First-principles data

Q: What does DFT-r2SCAN give for SrMgO2 (No. 63)?
A: The calculated minimum direct band gap is 4.382 eV.

Task: estimate the GW (G₀W₀@r²SCAN) result for a freestanding sheet of WMo2S6 (+3% equibiaxial in-plane strain).
Answer: calculated minimum direct band gap 1.955 eV

Q: What does DFT-HSE06 give for RbCdCl2Br (P4/mmm) (+1% uniaxial strain along [001])?
A: The calculated minimum direct band gap is 3.214 eV, the hole effective mass (harmonic mean over directions) is 0.563 mₑ, the E(ε) − E(0) is 0.327 meV per atom and the uniaxial stress (+ tensile, − compressive) is 0.421 GPa.

Q: What does LAK give for Ga4Al3As7 (No. 146) (remark: doubtful: the result may owe much to the strain of another method's geometry)?
A: The calculated minimum direct band gap is 2.097 eV.

Q: What does HSE06+D3 give for C7H8O2S (No. 2)?
A: The calculated minimum direct band gap is 3.768 eV.

Task: estimate the DFT (LDA) result for CdZnSnSe4 (No. 82).
Answer: calculated minimum direct band gap 0.733 eV

Task: estimate the r²SCAN0 result for scheelite HfGeO4.
Answer: calculated minimum direct band gap 7.519 eV and 50th-percentile optical transition energy 12.91 eV

Q: What does optB88-vdW give for C22H25Br2NO2S2Si (P-1)?
A: The calculated minimum direct band gap is 1.573 eV.

Q: What does DFT-PBEsol give for FeSbO4 (No. 109) (remark: doubtful: the gap is so narrow that the bands may be crossed or inverted)?
A: The calculated minimum direct band gap is 0.376 eV.

Q: What does HSE06+D3 give for Cl (Cmce) (+1.5% uniaxial strain along [100]) (remark: doubtful: the cell may not be fully relaxed)?
A: The calculated minimum direct band gap is 4.375 eV and the hole effective mass (harmonic mean over directions) is 6.822 mₑ.

Task: estimate the HSE12s result for Mg3Hg3Se2Te4 (P3m1).
Answer: calculated minimum direct band gap 0.829 eV

Task: estimate the DFT-HSE06 result for Na2InScSe4 (No. 82) (remark: doubtful: it relaxed to a cell whose proportions differ from the given one's by over 8%).
Answer: calculated minimum direct band gap 3.426 eV

Experiment gives Cs2AgBiBr6 (Fm-3m) a smallest direct gap of 2.5 eV (film, optical absorption).
Q: What does HSE06@PBE give for Cs2AgBiBr6 (Fm-3m) (+3% biaxial strain in the (111) plane)?
A: The calculated minimum direct band gap is 3.090 eV.

Task: estimate the DFT-HSE06 result for InGa2BSb4 (P-4m2).
Answer: calculated minimum direct band gap 0.293 eV

Task: estimate the v2-sregTM result for B4N3P (No. 38).
Answer: calculated minimum direct band gap 0.562 eV

In experiments on unstrained CdIn2S4 (Fd-3m), the smallest direct gap is 2.62 eV (300 K, absorption).
Task: estimate the r²SCAN+D3(BJ) result for CdIn2S4 (No. 160) (at the lattice parameters of ZnIn2S4) (remark: doubtful: the gap is so narrow that the bands may be crossed or inverted).
Answer: calculated minimum direct band gap 0.048 eV

In the lab, unstrained In2O3 (Ia-3) shows an optical gap of 3.7 eV (roughly, the onset of strong absorption, above a weak onset, at an unstated temperature).
Task: estimate the DD-RSH-CAM result for corundum-type In2O3 (No. 167) (strained +4.5% in shear between [1-100] and [11-20]).
Answer: calculated minimum direct band gap 3.520 eV

Task: estimate the DD-r²SCANH result for YGaI2Cl2 (No. 2) (biaxially strained by +2% in the (001) plane, cell otherwise fixed).
Answer: calculated minimum direct band gap 3.626 eV

Q: What does DFT-HSE06 give for ScIn2Ga2N5 (No. 71)?
A: The calculated minimum direct band gap is 2.102 eV.

Task: estimate the DFT-r2SCAN result for BaPbAl4S8 (No. 89) (biaxially strained by +3% in the (100) plane, cell otherwise fixed).
Answer: calculated minimum direct band gap 3.436 eV

In experiments on unstrained Bi2O3 (β, tetragonal, P-421c), the band gap is 2.58 eV.
Task: estimate the GW (G₀W₀@r²SCAN) result for epsilon-Bi2O3 (Pccn) (+2% uniaxial strain along [100], other dimensions held).
Answer: calculated minimum direct band gap 3.252 eV and 50th-percentile optical transition energy 7.064 eV

Task: estimate the DFT-HSE06 result for MgSnZn2O4 (P2/m).
Answer: calculated minimum direct band gap 2.041 eV

Task: estimate the DFT-HSE06 result for BaCd3O4 (No. 65) (remark: doubtful).
Answer: calculated minimum direct band gap 1.266 eV

Q: What does revTPSS give for KAlSe2 (No. 140) (biaxially strained by +2.4% in the (001) plane, cell otherwise fixed)?
A: The calculated minimum direct band gap is 3.161 eV.